With optB88-vdW//rev-vdW-DF2, we obtain for the reaction NH* + O* → OH* + N* on Si-terminated CoSi2(111) precovered with 16.1 Si per nm² (1.12 nm² cell) (remark: the same calculation in rev-vdW-DF2 missed its lab check on clean surfaces' barriers; the surface itself rearranges) an ETS − E(separately adsorbed products) of 0.90 eV. Calculations on AlN (P6₃mc) (wurtzite structure, under a constant hydrostatic tension of 2 GPa, in shear on (0001) along [1-100], other stresses relaxed, stress and strain counted from the hydrostatic state) with HSE06 on r2SCAN geometries (remark: on a coarse k-mesh that may miss the band edges) yield a band gap at the r2SCAN maximum stress of 4.41 eV. Calculations on a Ga atom (bonded to 5 O at 1.83 to 2.11 Å; 2.2 Å from the defect's centre; 2.5 Å into the amorphous InGa3Zn2O8 from the interface) at an O vacancy (charge +2; 2.5 Å into the amorphous InGa3Zn2O8 from the interface) in a stack of non-crystalline HfO₂ layer over a non-crystalline InGa₃Zn₂O₈ underlayer with HSE06 ΔSCF (remark: atoms' shifts narrowly missed their lab check; one small model of the interface; includes a wider rearrangement of the stack) yield a Ga 2p core-electron binding energy shift (ΔCEBE), zeroed at the interior average of the amorphous InGa₃Zn₂O₈ film without the defect of 0.22 eV. With HSE06-D3(BJ)//r2SCAN+rVV10, we obtain for a full inhibitor layer of aniline (bound by aniline → C6H6N* + H*, opening a bond of the surface) on dried amorphous SiO₂ surface exposing strained Si sites (free OH density 1.4 nm⁻²) (1.45 nm² cell, 1.4 molecules per nm²) (remark: r2SCAN+rVV10 missed its lab check on layers' densities and losses; one more molecule would fit; one patch of a glass that a learned potential made; sensitive to the site; the slab has a lower form) an average energy change of the reaction per molecule of -2.35 eV. Calculations on an O atom (bonded to 5 In at 2.17 to 2.53 Å) in amorphous-phase In₂O₃ (defect-free, quenched sample 4) with r2SCAN with semicore states (remark: such values missed their lab check; a learned potential made the glass) yield a ¹⁷O quadrupolar coupling constant C_Q of 2.21 MHz. Calculations on the reaction cyclo[CCHCHCHCHCH]* + O* → cyclo[CCCHCHCHCH]* + OH* on Ru(0001) with rev-vdW-DF2 (remark: not checked against measurements) yield a ΔE of reaction with adsorbates at infinite separation of 1.15 eV. Calculations on the (303̄4)[12̄10] symmetric tilt GB in hcp Os with DFT-r2SCAN (remark: this method missed its lab check) yield a γGB of 2.335 J/m² and an interface excess volume per area of 0.27 Å. With rev-vdW-DF2, we obtain for Al(N(CH₃)₂)2* + TiBr₄* → Al(N(CH₃)₂)2Br* + TiBr₃* on the Al-terminated γ-TiAl(110) surface (remark: this method missed its lab check; the program warned about an electronic state; close to its periodic image, so may depend on the cell's size; a lower minimum lies just before the saddle) an Ea relative to separately adsorbed reactants of 0.25 eV. With RPBE//r2SCAN+rVV10, we obtain for the ligand transfer F* + SOCl2 → Cl* + SOFCl, which hands Cl to a top Zn atom (originally bonded to 4 F and 1 O) on fluorinated ZnO(101̄0) in the wurtzite structure, 11.9×10¹⁴ F/cm² (1.34 nm² cell) (remark: not checked against measurements; the surface is metastable, as it has a lower form) an E_ads before reaction (negative = bound) of 0.69 eV, an E(adsorbed products) − E(separated reactants) of 1.42 eV and an overall reaction energy for the lowest-energy surface structure found, separated reactants to separated products of -0.36 eV. With LAK on r2SCAN geometries, we obtain for the O atom (of those within 4 Å) whose 1s level changes most at an O vacancy holding one H (charge -1; with two electrons trapped on metals) in a-In–Ga–Zn–O with cation ratio In:Ga:Zn = 1:2:1 (remark: such values missed their lab check; a learned potential made the glass; some sites may ionize in a larger cell; some sites aren't minima in HSE06; some sites include a lasting rearrangement of the glass; most sites are probably less stable than at charge +1) an unsigned ¹⁷O QCC (C_Q), avg. of 12 sites of 3.90 MHz, a minimum magnitude of the ¹⁷O quadrupolar coupling constant C_Q over 12 sites of 2.00 MHz, a highest absolute value of C_Q(¹⁷O) across 12 sites of 5.35 MHz and a 1σ scatter of absolute ¹⁷O C_Q values over 12 sites of 1.05 MHz. With DFT-r2SCAN, we obtain for Ni3Al (Pm-3m) (remark: run without spin, though r2SCAN would give the crystal moments) an a of 3.523 Å. Experiment gives it a = 3.57 Å (property table). With r2SCAN+rVV10, we obtain for molybdenum cluster (2 atoms) on α-phase Al₂O₃(0001) (fluorinated, 15.3 μ-F per nm²) (unreacted with the surface) (remark: this method missed its lab check) an energy of the heaped or upright form less the flat-lying form of 0.01 eV.